| crystal | space group | method | result | measured |
|---|---|---|---|---|
| Ba2MnTeO6 | Fm-3m | r²SCAN+U | calculated smallest valence-to-conduction band separation at the same k-point 1.56 eV | - |
| layered lithium chromium oxide | - | HSE06 hybrid DFT | calculated smallest valence-to-conduction band separation at the same k-point 5.01 eV | - |
| PNH3Cl3 | P-1 | r²SCAN+D4 | calculated smallest valence-to-conduction band separation at the same k-point 3.66 eV | - |
| rubidium lead fluoride (RbPbF3) | R-3 | r2SCAN meta-GGA | calculated smallest valence-to-conduction band separation at the same k-point 4.95 eV | - |
| CuInSnSe4 | I-4 | HSE06 hybrid DFT | calculated smallest valence-to-conduction band separation at the same k-point 1.27 eV | - |
| monoclinic sodium nickel oxide | - | r²SCAN+rVV10 | calculated smallest valence-to-conduction band separation at the same k-point 0.60 eV | - |
| NiFeO(AsO4) | P-1 | HSE06 hybrid DFT | calculated smallest valence-to-conduction band separation at the same k-point 3.06 eV; theoretical density 5.13 g/cm^3 | - |
| Ag2SnTe2 | R-3m | HSE06 hybrid DFT | calculated smallest valence-to-conduction band separation at the same k-point 1.33 eV | - |
| cesium hydride (CsH) | Pm-3m | HSE06 hybrid DFT | calculated smallest valence-to-conduction band separation at the same k-point 3.65 eV | CsH (Fm-3m): band gap 4.4 eV (at zero pressure) |
| ordered GaSb0.5As0.5 | Pmc21 | HSE06 hybrid DFT | calculated smallest valence-to-conduction band separation at the same k-point 0.70 eV | GaSb0.5As0.5 (alloy, F-43m): band gap 0.81 eV |
| FeCrBr6 | Fdd2 | r²SCAN+rVV10 | calculated smallest valence-to-conduction band separation at the same k-point 1.13 eV | - |
| CsTlSnBr6 | P42/mmc | HSEsol | calculated smallest valence-to-conduction band separation at the same k-point 2.31 eV; theoretical density 5.22 g/cm^3 | - |
| LiSbBr6 | R-3 | HSEsol | calculated smallest valence-to-conduction band separation at the same k-point 1.96 eV; theoretical density 4.44 g/cm^3; decomposition energy (negative if stable) 43 meV per atom | - |
| Pb3Mo2F12 | P-6 | DFT (PBEsol) | calculated smallest valence-to-conduction band separation at the same k-point 1.77 eV | - |
| CsRb2Tl3Bi2 | Cmcm | DFT (PBE) | calculated smallest valence-to-conduction band separation at the same k-point 0.56 eV | - |
| zavaritskite (bismuth oxyfluoride) | - | HSE06 hybrid DFT | calculated smallest valence-to-conduction band separation at the same k-point 4.52 eV; theoretical density 9.29 g/cm^3; decomposition energy (negative if stable) 7 meV per atom | band gap 3.4 eV, density 9.21 g/cm³ (zavaritskite, calculated from X-ray cell) |
| SrHfO3 | R-3c | PBE0 | calculated smallest valence-to-conduction band separation at the same k-point 6.54 eV; theoretical density 7.61 g/cm^3; decomposition energy (negative if stable) 5 meV per atom | SrHfO3 (Pnma): band gap 6.1 eV (film, spectroscopic ellipsometry); SrHfO3 (orthorhombic perovskite, Pnma): density 7.6 g/cm³ |
| AgZnF4 | P21/c | r²SCAN+rVV10 | calculated smallest valence-to-conduction band separation at the same k-point 0.96 eV | - |
| strontium aluminate (SrAl2O4) | P6322 | HSE06 hybrid DFT | calculated smallest valence-to-conduction band separation at the same k-point 5.37 eV | SrAl2O4 (P21): band gap 6.5 eV |
| chalcopyrite silver aluminum sulfide | - | HSEsol | calculated smallest valence-to-conduction band separation at the same k-point 3.08 eV; theoretical density 3.99 g/cm^3; decomposition energy (negative if stable) -70 meV per atom | band gap 3.13 eV (single crystal, room-temperature gap), density 3.93 g/cm³ (chalcopyrite, 298 K) |
| CuInI2 | I4/mcm | HSE06 hybrid DFT | calculated smallest valence-to-conduction band separation at the same k-point 0.69 eV | - |
| SrCoH3 | Pm-3m | r2SCAN meta-GGA | calculated smallest valence-to-conduction band separation at the same k-point 1.93 eV | - |
| bismuth sulfobromide (BiSBr) | Pnma | r2SCAN meta-GGA | calculated smallest valence-to-conduction band separation at the same k-point 2.37 eV | BiSBr (Pnma): smallest direct gap 1.97 eV (nanostructure, diffuse reflectance) |
| BaMn2Sb2 | I4/mmm | HSE06 hybrid DFT | calculated smallest valence-to-conduction band separation at the same k-point 1.16 eV | band gap 0.41 eV (tetragonal ThCr2Si2-type, four-probe electrical resistivity) |